When TiMo2Al9 (Fmmm) is calculated with vdW-DF2, the heat of formation is -0.35 eV/atom.
We ran HSE06 hybrid DFT on Sc2ZnSnO6 (R3) (+1% uniaxial strain along [0001]) and found that its computed lowest direct band-gap energy E_dir is 4.836 eV.
We ran r2SCAN+rVV10 on RhCo4 (R-3m) and found that its magnetic moment is 1.64 μ_B/atom.
When In2Al2As3Bi (Pmm2) is calculated with DFT (PBEsol) (remark: without LO-TO splitting), the highest phonon wavenumber at q = 0 (without LO–TO splitting) is 336 cm-1.
When Si5C (P3m1) (at 2 GPa) is calculated with GFN1-xTB (tight binding), the density of states N(E) averaged over approximately E_F ± 0.2 eV is 0.047 states/eV per atom.
When PtSn (P213) is calculated with BEEF-vdW, the mean atomic volume is 21.1 Å3/atom. In experiments on PtSn (P63/mmc), the volume is 19.78 Å³/atom (diffraction).
We ran DFT (PBEsol) on BeAg2I3Br (Cm) and found that its directional harmonic mean hole mass ⟨1/m_h*⟩⁻¹ is 0.629 m_0, its Hill shear modulus is 6.37 GPa, its Young's modulus E in the Hill approximation is 17.07 GPa, its frequency of the highest optical mode at Γ in the computed cell is 479.2 cm-1, its BeAg2I4–BeAg2Br4 mixing energy (I-42m endmembers as reference) is 0.586 meV atom⁻¹ and its Voigt-Reuss-Hill Poisson ratio ν_VRH is 0.339.
We ran PET-OMat-S+D3(BJ) (machine-learned potential) on Bi3S3O2 (I4/mmm) (+0.8% isotropic strain within the (001) plane) and found that its mean atomic volume is 20.6 Å3/atom. Experiment gives unstrained Bi3S3O2 (I4/mmm) a volume of 20.31 Å³/atom (diffraction).
When TiNiSi4 (P4/mmm) (+1.6% isotropic strain within the (100) plane) is calculated with HSE06 hybrid DFT, the computed E_gap is 0.00 eV.
When TiTaAlC (P63mc) is calculated with r2SCAN+SOC, the mean atomic volume is 14.0 Å3/atom.
We ran M06-SX on SiP (R3m) (uniaxial strain ε = +1% along [1-100]) and found that its computed E_gap is 0.72 eV. In the lab, unstrained SiP (Cmc21) shows a band gap of 1.71 eV.
When SrRu2GeP (I4mm) is calculated with PBEsol+DMFT, the largest paramagnetic-state d-shell local moment at long times is 0.083 Bohr magnetons, the largest equal-time local magnetic moment of any d shell is 1.427 Bohr magnetons and the quasi-particle mass in units of the bare band mass is 1.109.
We ran GAM on MgSe (P42/mnm) (remark: without LO-TO splitting) and found that its highest phonon wavenumber at q = 0 (without LO–TO splitting) is 320 cm-1.
We ran r2SCAN+rVV10 on CoNi3F4Br4 (Cm) (remark: not the ground state; doubtful) and found that its m_e* is 3.26 m_0.
When V2Fe (P-3m1) is calculated with MS2, the density of states N(E) averaged over approximately E_F ± 0.2 eV is 0.406 states/eV per atom.
When Zr3TiIn2C2 (P3m1) is calculated with DFT (PBEsol), the density of states N(E) averaged over approximately E_F ± 0.2 eV is 0.291 states/eV per atom, the Hill shear modulus is 91.58 GPa, the Young's modulus E in the Hill approximation is 222.3 GPa, the second-order elastic constant C11 is 270.7 GPa, the second-order elastic constant C12 is 66.51 GPa and the second-order elastic constant C13 is 64.20 GPa.